Task: estimate the PBE+rVV10L result for corundum-type Ti2O3 in R-3c.
Answer: calculated band gap 0.00 eV
When it is measured, the band gap is 0.1 eV.

Task: estimate the rev-vdW-DF2 result for a sheet of GeSb<sub>2</sub>STe<sub>3</sub> in R3m (1L nanosheet).
Answer: calculated band gap 0.27 eV

Task: estimate the DFT-PBEsol result for the WTiTe<sub>8</sub> (100) surface in P422 (thickness t = 19.3 Å).
Answer: calculated band gap 0.00 eV

Q: What does TPSS give for Nb<sub>2</sub>ZrTa<sub>3</sub>N<sub>3</sub> in Cm?
A: The calculated band gap is 0.00 eV.

Task: estimate the HSE06@PBE result for 3R-MoSe2 in R3m.
Answer: calculated band gap 1.15 eV
When MoSe2 (3-layer polytype, R3m) is measured, the optical gap is 1.4 eV (nanostructure, 2 layers, 4 K, photoluminescence).

Task: estimate the DFT-PBE result for GeSi<sub>2</sub>N<sub>4</sub> in P2<sub>1</sub>/m.
Answer: calculated band gap 3.70 eV

Task: estimate the GLLB-SC result for Sb<sub>2</sub>Se<sub>3</sub> (antimony selenide) in Pnma.
Answer: calculated band gap 1.50 eV
Experiment gives it a band gap of 1.2 eV (orthorhombic).

Q: What does PBE+D3 give for the B1 lithium chloride (110) surface (thickness t = 9.0 Å)?
A: The calculated band gap is 5.11 eV.
Experimentally, bulk LiCl (Fm-3m) has a band gap of 9.4 eV.

Q: What does DFT (LDA) give for the GeSnSSe (11-20) surface in R3m (thickness t = 4.0 Å)?
A: The calculated band gap is 1.03 eV.

Q: What does DFT (LDA) give for Li in Fm-3m?
A: The calculated band gap is 0.00 eV.
Measurements on Li (bcc, Im-3m) find a band gap of 0 eV (a metal, no gap).

Task: estimate the HSE06@PBE result for the Ge<sub>2</sub>Si<sub>3</sub> (001) surface in C2/m (H-passivated thin film, t = 5.4 Å).
Answer: calculated band gap 2.96 eV

Q: What does PBE+D2 give for a sheet of GaGeTe (gallium germanium telluride) in R-3m (number of layers: 2)?
A: The calculated band gap is 0.53 eV.

Task: estimate the vdW-DF-cx result for InGaN2 in R3m (remark: doubtful: the gap is so narrow that the bands may be crossed or inverted).
Answer: calculated band gap 0.14 eV
As measured, In0.5Ga0.5N (alloy, wurtzite, P63mc) has a band gap of 1.75 eV (film, 295 K, optical absorption).

Task: estimate the DFT-HSE06 result for the InAl<sub>3</sub>AsBi<sub>3</sub> (010) surface in Cm (thickness t = 4.4 Å).
Answer: calculated band gap 1.80 eV

Task: estimate the HSE06@PBE result for Ga<sub>3</sub>P<sub>2</sub>As in Imm2.
Answer: calculated band gap 1.85 eV

Task: estimate the DFT (LDA) result for the lonsdaleite-type tin (0001) surface (H-passivated thin film, t = 3.8 Å).
Answer: calculated band gap 0.73 eV
In experiments on bulk Sn (Fd-3m), the band gap is 0 eV (at an unstated temperature).

Q: What does DFT-r2SCAN give for RbCsGe<sub>2</sub>Cl<sub>6</sub> in Pm?
A: The calculated band gap is 4.15 eV.

Task: estimate the DFT (LDA) result for skippenite (Bi<sub>2</sub>Se<sub>2</sub>Te) in R-3m.
Answer: calculated band gap 0.43 eV
In experiments on Bi2Se2Te (alloy, R-3m), the band gap is 0.25 eV (ARPES at 10-80 K).

Q: What does DFT-r2SCAN give for the (001) surface of HfSe<sub>2</sub> (hafnium diselenide) in P2<sub>1</sub>/c (thickness t = 12.9 Å)?
A: The calculated band gap is 1.24 eV.
Experiment gives bulk HfSe2 (phase not stated) a band gap of 1.13 eV (single crystal, 298 K, indirect, E perpendicular to c, optical transmission).

Q: What does DFT-PBEsol give for the Sn<sub>2</sub>Nb (010) surface in Fddd (thickness t = 9.8 Å)?
A: The calculated band gap is 0.00 eV.
In experiments on bulk Sn2Nb (Fddd), the band gap is 0 eV (a metal, no gap).

Task: estimate the HSE06@PBE result for a sheet of ZnCd<sub>2</sub>Cl<sub>6</sub> in C2/m (number of layers: 2).
Answer: calculated band gap 5.16 eV

Q: What does LDA (VWN) give for rock-salt ZnO in Fm-3m?
A: The calculated band gap is 0.94 eV.
Measurements on ZnO (phase not stated) find a band gap of 3.2 eV (probably optical gap).

Q: What does HSE06@PBE give for Al<sub>2</sub>Ga<sub>2</sub>InSb<sub>4</sub>As in Cm?
A: The calculated band gap is 0.61 eV.

Q: What does HSE06@PBE give for β-germanium nitride?
A: The calculated band gap is 3.63 eV.